First-principles data

We ran r²SCAN+rVV10 on TiN (at the lattice parameters of VN) and found that its density of states within about 0.2 eV of the Fermi energy is 0.358 states/eV per atom and its mean magnitude of the group velocity on the Fermi surface is 8.066 10⁵ m/s.
When Cu is calculated with DFT (PBEsol), the density of states within about 0.2 eV of the Fermi energy is 0.298 states/eV per atom, the mean magnitude of the group velocity on the Fermi surface is 10.92 10⁵ m/s, the VRH shear modulus G is 58.29 GPa, the VRH Young's modulus is 156.4 GPa, the C11 is 204.5 GPa and the C12 is 145.0 GPa. In experiments on Cu (Fm-3m), the shear modulus is 45 GPa (291 K), the Young's modulus is 125 GPa (fcc, 298 K), the C11 is 168.4 GPa (single crystal, 300 K) and the C12 is 121 GPa (fcc, single crystal, 298 K).
When BaHf3O6 in P4/mmm (on the lattice of BaTi3O6) is calculated with DFT (PBEsol), the density of states within about 0.2 eV of the Fermi energy is 0.453 states/eV per atom.
When La4Se3 in R-3m is calculated with DFT (PBEsol), the density of states within about 0.2 eV of the Fermi energy is 0.954 states/eV per atom.
We ran DFT (r2SCAN) on Zn2Cd2S3Te in Pmmm, #47 and found that its density of states within about 0.2 eV of the Fermi energy is 0.121 states/eV per atom.
When B2 CuTi in Pm-3m, #221 is calculated with DFT (PBE), the density of states within about 0.2 eV of the Fermi energy is 0.770 states/eV per atom, the mean magnitude of the group velocity on the Fermi surface is 3.055 10⁵ m/s, the spin polarization near the Fermi level is -4.82 %, the VRH shear modulus G is 44.43 GPa, the VRH Young's modulus is 119.5 GPa and the C11 is 159.9 GPa. In experiments on CuTi (amorphous), the Young's modulus is 96.7 GPa (293 K).
When InAg2Mg in Fm-3m, #225 is calculated with DFT (PBE), the density of states within about 0.2 eV of the Fermi energy is 0.216 states/eV per atom, the mean magnitude of the group velocity on the Fermi surface is 13.74 10⁵ m/s, the Drude ħω_p (rms average over x, y and z) is 7.469 eV and the direction-averaged resistivity scaling figure of merit (ρ0λ) is 12.20 10⁻¹⁶ Ω m².
We ran SCAN on NiRuSi4 in R-3m, #166 and found that its density of states within about 0.2 eV of the Fermi energy is 0.330 states/eV per atom.
When Ni2PdPtSi4 in Pm, #6 is calculated with DFT (PBEsol), the density of states within about 0.2 eV of the Fermi energy is 0.334 states/eV per atom.
We ran DFT (r2SCAN) on NiCoTiSi6 in I4mm, #107 (at 6 GPa) and found that its density of states within about 0.2 eV of the Fermi energy is 0.294 states/eV per atom.
When Sc7Mg in P-6m2, #187 ((0001) in-plane biaxial strain of -1.2%) is calculated with DFT (PBEsol), the density of states within about 0.2 eV of the Fermi energy is 1.895 states/eV per atom.
We ran DFT (LDA) on SnAu5 in R32, #155 and found that its density of states within about 0.2 eV of the Fermi energy is 0.257 states/eV per atom.
When a two-dimensional crystal of SnMo3Se8 is calculated with PBE+D3(BJ), the density of states within about 0.2 eV of the Fermi energy is 0.325 states/eV per atom.
We ran rev-vdW-DF2 on AuZr2 in I4/mmm and found that its density of states within about 0.2 eV of the Fermi energy is 0.545 states/eV per atom.
When SnMgAs2 in R3m, #160 is calculated with DFT (PBEsol) (remark: doubtful: the k-mesh, or the interpolation on it, may be too coarse), the density of states within about 0.2 eV of the Fermi energy is 0.075 states/eV per atom.
When Mo2CrTaN4 in P-6m2, #187 (-1.5% axial strain in the [11-20] direction) is calculated with DFT (r2SCAN), the density of states within about 0.2 eV of the Fermi energy is 0.469 states/eV per atom, the E_strained − E_unstrained is 3.643 meV/atom and the uniaxial stress (tension positive) is -8.096 GPa.
When CrWSi4 in Cmmm, #65 ((001) in-plane biaxial strain of +1.6%) is calculated with DFT (r2SCAN), the density of states within about 0.2 eV of the Fermi energy is 0.078 states/eV per atom.
When SnMoS4 in P3m1 is calculated with DFT (LDA), the density of states within about 0.2 eV of the Fermi energy is 0.225 states/eV per atom.
We ran vdW-DF-cx on NbGeCSi in P3m1, #156 (at the lattice parameters of TiGeCSi) and found that its density of states within about 0.2 eV of the Fermi energy is 0.331 states/eV per atom and its mean magnitude of the group velocity on the Fermi surface is 6.077 10⁵ m/s.
We ran DFT (PBE) on ZnCr4SiC2 in P-6m2, #187 (ε_biax = +1.6% in the (0001) plane, all other strains zero) and found that its density of states within about 0.2 eV of the Fermi energy is 0.721 states/eV per atom.
We ran DFT (PBEsol) on CoMn in P-6m2 and found that its density of states within about 0.2 eV of the Fermi energy is 1.289 states/eV per atom and its mean magnitude of the group velocity on the Fermi surface is 3.176 10⁵ m/s.
We ran DFT (LDA) on CuPt-ordered Ga2AsSb (-1.5% axial strain in the [0001] direction) (remark: doubtful) and found that its density of states within about 0.2 eV of the Fermi energy is 0.032 states/eV per atom.
When PtNi3SiGe3 in Pm (-3% biaxial strain in the (001) plane) is calculated with WC, the density of states within about 0.2 eV of the Fermi energy is 0.351 states/eV per atom.
When RuMoN2 in P3m1, #156 (at 10 GPa) is calculated with DFT (PBE), the density of states within about 0.2 eV of the Fermi energy is 0.637 states/eV per atom.
When MoNbAs4 in Cm, #8 ([010] axis strained by +2.4%, remaining dimensions unchanged) is calculated with DFT (PBEsol), the density of states within about 0.2 eV of the Fermi energy is 0.491 states/eV per atom, the E_strained − E_unstrained is 6.501 meV/atom and the uniaxial stress (tension positive) is 4.593 GPa.
When VRuCN in P3m1, #156 (at the lattice parameters of RuMoCN) is calculated with DFT (r2SCAN), the density of states within about 0.2 eV of the Fermi energy is 0.633 states/eV per atom.
We ran DFT (r2SCAN) on SiGe in P6_3/mmc, #194 (remark: doubtful) and found that its density of states within about 0.2 eV of the Fermi energy is 0.312 states/eV per atom.
When Ga4C in P-43m is calculated with DFT (LDA), the density of states within about 0.2 eV of the Fermi energy is 0.321 states/eV per atom.
We ran DFT (PBE) on Pd2GeSi in Pmc21 (+1.5% shear strain between [001] and [010]) and found that its density of states within about 0.2 eV of the Fermi energy is 0.255 states/eV per atom, its E_strained − E_unstrained is 0.937 meV/atom and its shear stress component is 1.243 GPa.
We ran DFT (PBE) on TaHfC2 in P4/mmm, #123 (at 5 GPa) and found that its density of states within about 0.2 eV of the Fermi energy is 0.268 states/eV per atom.
We ran DFT (PBE) on In3Au2Ni in P3m1, #156 and found that its density of states within about 0.2 eV of the Fermi energy is 0.367 states/eV per atom.
When inverse Heusler RuMn2Si is calculated with DFT (r2SCAN) (remark: doubtful), the density of states within about 0.2 eV of the Fermi energy is 0.538 states/eV per atom and the spin polarization near the Fermi level is -28.48 %.